| crystal | symmetry | case | functional | remark | result | measured |
|---|---|---|---|---|---|---|
| PdNi3Si4 | Pm, #6 | biaxially strained by +1.5% in the (001) plane | GFN1-xTB (tight binding) | doubtful: it relaxed to a cell whose proportions differ from the given one's by over 8% | strain energy per atom 2.118 meV per atom; ⟨σ∥⟩ (tension positive) 1.752 GPa | - |
| Bi3SbSe3Te3 | Cm, #8 | - | r2SCAN | - | theoretical VBM–CBM gap 0.3 eV | - |
| wurtzite indium(III) arsenide | - | external pressure of 3 GPa | PET-MAD-S 1.6 (machine-learned potential) | - | cell volume per atom 27 Å^3/atom | InAs (F-43m) at ambient pressure: volume = 27.79 Å³/atom (diffraction) |
| MgS | P3m1 | +2% biaxial strain in the (0001) plane, other dimensions held | r2SCAN | without LO-TO splitting | highest optical phonon frequency at Γ 408 cm^-1 | unstrained MgS (Fm-3m): highest zone-centre phonon = 240 cm⁻¹ (infrared spectroscopy) |
| Pb2HfTiO6 | Pmm2, #25 | - | r2SCAN | - | theoretical lowest direct bandgap 2.731 eV | - |
| TiMnO4 | Cmmm | - | r2SCAN | doubtful: it includes the strain energy of another functional's geometry | heat of formation -2.6 eV per atom | - |
| Ir2PtNiSi4 | Pm | - | optB88-vdW | doubtful: it includes the strain energy of another functional's geometry | heat of formation -0.6 eV per atom | - |
| TaNbO5 | P21/m, #11 | external pressure of 8 GPa | PBEsol | - | me* 0.53 m_0 | - |
| 211 MAX phase Zr2AlC | - | - | LAK | doubtful: it includes the strain energy of another functional's geometry | heat of formation -0.7 eV per atom | - |
| LaPbAlTiO6 | P42/mmc, #131 | biaxially strained by -2% in the (001) plane | r2SCAN | doubtful | me* 1.41 m_0 | - |
| TaW2MoSe8 | Pmm2, #25 | biaxially strained by +1% in the (010) plane | PBE+D3(BJ) | - | d_max from Mo to its first coordination shell 2.549 Å; perpendicular strain ε⊥ along the (010) normal -0.349 % | - |
| In2GaAlN4 | Cm, #8 | biaxially strained by +1.6% in the (001) plane | PBEsol | - | harmonic mean of the directional hole effective masses 0.253 m_0; strain energy per atom 5.356 meV per atom; ⟨σ∥⟩ (tension positive) 4.161 GPa | - |